DFT results

formula, space group, functional, remark, largest on-site spin moment [μ_B], measured
NiO6Ta2, Cmmm, PBEsol+U, not the ground state, 1.746, "NiO6Ta2 (P42/mnm): ordered moment = 1.93 μB (for Ni, at 2 K, by neutron diffraction, on a powder)"
Co2NiO6Rb4, P-1, PBE+U, -, 1.830, -